Calculated properties

cubic gallium monoarsenide, C_As–In_Ga pair / HSE (remark: shallow levels aren't counted) / only stable charge -1 e
PbNa₂I₄ [Cmmm, No. 65], Pb_Na defect / HSE / transition level above valence band (+1/-1) 2.74 eV / transition level below conduction band (+1/-1) 0.82 eV / transition level above valence band (-1/-2) 3.09 eV / transition level below conduction band (-1/-2) 0.47 eV / transition level above valence band (-2/-3) 3.51 eV / transition level below conduction band (-2/-3) 0.06 eV
ZnPt₂RhSc₄ [R-3m, No. 166], (0001)-oriented surface, Zn-terminated, with Sc beneath and, on the other side, Sc-terminated, with Pt beneath / r²SCAN / mean surface energy 1.40 J/m² / mean tensile surface stress averaged over directions 1.6 N/m
HoPd2Sn [Fm-3m], (100) surface, ending in half a plane of Pd over HoSn / r²SCAN / tensile surface stress averaged over directions 0.8 N/m
Zr₂CuNaF₁₁ [P-1, No. 2], (010)-oriented surface, terminated by half a layer of CuF₂, with F beneath, from the bulk band edges / HSE / electron affinity 4.66 eV
HfZrO4, Zn migration by the interstitial mechanism, ordered ferroelectric, charge +2 / r²SCAN (remark: this method missed its lab check) / migration barrier (along [1 0 0]) 1.59 eV
Na₃OCl [Pm-3m, No. 221], Va_O defect / HSE (remark: further charges may be stable) / transition level above valence band (+2/+1) 1.86 eV / transition level below conduction band (+2/+1) 1.72 eV / transition level above valence band (+1/0) 2.64 eV / transition level below conduction band (+1/0) 0.94 eV
Cd₃HgTe₄ [I-42m, No. 121], electron self-trapping / r²SCAN+rVV10 (remark: no self-trapped carrier was found) / trapping energy 0.00 eV
Rh2O3(II)-type diindium trioxide, (001)-oriented surface, terminated by half a layer of O, with O and In beneath, from the bulk band edges / HSE / electron affinity 5.27 eV; vs measured: In2O3 (Ia-3): electron affinity 4.45 eV
DySeO₃Cl [Pnma, No. 62], neutral Va_Cl defect, Cl-rich limit / r²SCAN / unrelaxed formation energy 4.89 eV / change of net moment without 4f moments 1 μB
Ca₃Cr₃P₄O₁₆ [P-1, No. 2], (010)-oriented surface, Cr₂O-terminated, with 2 O beneath, from the bulk band edges / r²SCAN+U / electron affinity 2.52 eV
Mg₂BaSb₂ [I4/mmm, No. 139], (101)-oriented surface, terminated by half a layer of Ba, with Mg beneath / r²SCAN+rVV10 / tensile surface stress averaged over directions -0.2 N/m
ZnNi₄Zr [F-43m, No. 216], (111)-oriented surface, terminated by 3 Ni, with Zr beneath / r²SCAN / work function 4.91 eV
MnFe₂Ge [P4/mmm, No. 123], (001)-oriented surface, terminated by 2 Fe, with MnGe beneath and, on the other side, MnGe-terminated, with 2 Fe beneath / r²SCAN / mean surface energy 1.88 J/m² / mean tensile surface stress averaged over directions 1.4 N/m
Au (gold) [Im-3m, No. 229], (110)-oriented surface, Au-terminated, with Au beneath / r²SCAN / work function 5.11 eV; vs measured: Au (fcc, (110) 1x2 reconstructed, Fm-3m): work function 5.28 eV ((110) face, UPS secondary electron cut-off)
TmTlTe₂ [R-3m, No. 166], (01-12)-oriented surface, Te-terminated, with TlTm beneath / r²SCAN+rVV10 / surface energy 0.61 J/m2
monoclinic HfO2 [P21/c], interstitial Ta / HSE / transition level above valence band (+5/+4) 2.14 eV / transition level below conduction band (+5/+4) 3.57 eV / transition level above valence band (+4/+3) 3.02 eV / transition level below conduction band (+4/+3) 2.70 eV / transition level above valence band (+3/+2) 3.27 eV / transition level below conduction band (+3/+2) 2.45 eV
YGaS3 [Ama2], interstitial H / DD-RSH-CAM / transition level above valence band (+1/-1) 2.63 eV / transition level below conduction band (+1/-1) 0.93 eV
zinc blende ZnTe, diffusion of interstitial Li, charge state +1 / r²SCAN (remark: this method missed its lab check) / migration barrier (in all three dimensions) 0.35 eV
Al₂Ag₂Te₃S [C2, No. 5], N_S defect, Δμ at the growth limit of lowest defect ΔHf / r²SCAN+rVV10 with HSE06 band edges / formation energy with Fermi level in mid gap 1.94 eV
Sn₂RhLa [Cmcm, No. 63], (001)-oriented surface, LaSn₂-terminated, with Sn beneath and, on the other side, Sn-terminated, with LaRh₂ beneath / r²SCAN / mean surface energy 1.17 J/m² / mean tensile surface stress averaged over directions 1.2 N/m
CsSbF4 [Pbam], Sr on Cs's site, site 4h at 0.14 0.76 0.5 / HSE / transition level above valence band (+1/-1) 4.27 eV / transition level below conduction band (+1/-1) 1.57 eV
SnCdAsP [I2₁2₁2₁, No. 24], Va_P defect / r²SCAN+rVV10 with HSE06 band edges / unpaired electrons (charge 0) 1 / unpaired electrons (charge -1) 0.00
Sn₃In₄O₁₂ [P1, No. 1], Va_O defect, 1a site, fractional coordinates 0.57, 0.1, 0.46, growth limit where the defect forms most readily / r²SCAN with HSE06 band edges (remark: further charges may be stable) / formation energy with Fermi level at valence band top (charge +2) -4.74 eV / formation energy with Fermi level at valence band top (charge +1) -2.03 eV / formation energy with Fermi level at valence band top (charge 0) 0.71 eV
TaS2 [R-3m], (0001) surface, ending in S over Ta, S and S / r²SCAN+rVV10 / surface energy 0.18 J/m2
AlCd₂AgS₄ [I-42m, No. 121], In_Cd defect / r²SCAN with HSE06 band edges (remark: further charges may be stable) / unpaired electrons (charge +1) 0.00 / unpaired electrons (charge 0) 1
V₃O₇ (trivanadium heptaoxide) [C2/c, No. 15], (100)-oriented surface, O-terminated, with O and VO beneath / r²SCAN+U / surface energy 0.45 J/m2
Ta₂S [Pbcm, No. 57], (001)-oriented surface, terminated by half a layer of S, with Ta beneath / r²SCAN / surface energy 0.70 J/m2
Zr₂TlC (zirconium thallium carbide) [P6₃/mmc, No. 194], (10-10)-oriented surface, terminated by Tl (out of Zr₂Tl), with 2 Zr (out of Zr₂Tl) and 2 C beneath / r²SCAN / work function 3.68 eV
Rb3Cu2Cl7 [Ccce], (010) surface, ending in Cl over Rb / r²SCAN+rVV10 / surface energy 0.16 J/m2
Ta₃LaO₉ [C2/m, No. 12], Taᵢ defect / r²SCAN with HSE06 band edges (remark: further charges may be stable) / transition level above valence band (+5/+4) 2.95 eV / transition level below conduction band (+5/+4) 0.84 eV
FeCa₄N₄ [Ibca, No. 73], (001)-oriented surface, N-terminated, with 2 Ca beneath / r²SCAN / outer atoms move out from slab middle (N) -0.23 Å